{"formula": "KCuO", "sg": "No. 139", "case": "(001) plane strained biaxially by +1.5%", "xc": "DFT (r2SCAN)", "average volume per atom [Å³/atom]": 20.0, "experimental value": "unstrained KCuO (I4/mmm): volume = 19.82 Å³/atom (diffraction)"}
{"formula": "ScCd3AlO6", "sg": "No. 160", "xc": "DFT (PBEsol)", "average volume per atom [Å³/atom]": 13.2}
{"formula": "Pd2CuSn4", "sg": "No. 166", "case": "at a pressure of 1 GPa", "xc": "PET-OMAD-S (machine-learned potential)", "average volume per atom [Å³/atom]": 20.2}
{"formula": "Cs4SiCN4", "sg": "C2/m", "xc": "PET-MAD-S 1.6 (machine-learned potential)", "average volume per atom [Å³/atom]": 26.9}
{"formula": "2H-MoTe2", "sg": "P63/mmc", "xc": "rVV10", "average volume per atom [Å³/atom]": 26.6, "experimental value": "volume = 24.96 Å³/atom (diffraction)"}
{"formula": "BaMnSO", "sg": "No. 11", "xc": "CHGNet 0.3.0 (machine-learned potential)", "average volume per atom [Å³/atom]": 21.5}
{"formula": "Ga3AlPAs3", "sg": "No. 25", "xc": "GFN1-xTB (tight binding)", "average volume per atom [Å³/atom]": 23.1}
{"formula": "Ta4MoW", "sg": "No. 65", "xc": "r2SCAN+SOC", "average volume per atom [Å³/atom]": 17.2}
{"formula": "cubic spinel cadmium indate", "xc": "MACE-MPA-0 (machine-learned potential)", "average volume per atom [Å³/atom]": 14.5, "experimental value": "volume = 13.75 Å³/atom (diffraction)"}
{"formula": "PtTe2", "sg": "P-3m1", "xc": "vdW-DF-C09", "average volume per atom [Å³/atom]": 25.0, "experimental value": "volume = 24.43 Å³/atom (diffraction)"}
{"formula": "Pd2AuCu", "sg": "P4/mmm", "xc": "r2SCAN+D3(BJ)", "average volume per atom [Å³/atom]": 14.4}
{"formula": "MgZn2SSe2", "sg": "No. 44", "xc": "DFT (PBEsol)", "average volume per atom [Å³/atom]": 22.4}
{"formula": "antifluorite dimagnesium carbide", "xc": "DFT (PBEsol)", "average volume per atom [Å³/atom]": 13.3}
{"formula": "BaSrCl4", "sg": "No. 123", "xc": "PET-MAD-S 1.6 (machine-learned potential)", "average volume per atom [Å³/atom]": 30.7}
{"formula": "Cd3Zn4Se7", "sg": "No. 160", "xc": "r2SCAN+D4", "average volume per atom [Å³/atom]": 25.0}
{"formula": "InGeI2Br", "sg": "No. 8", "xc": "vdW-DF3-opt1", "average volume per atom [Å³/atom]": 34.0}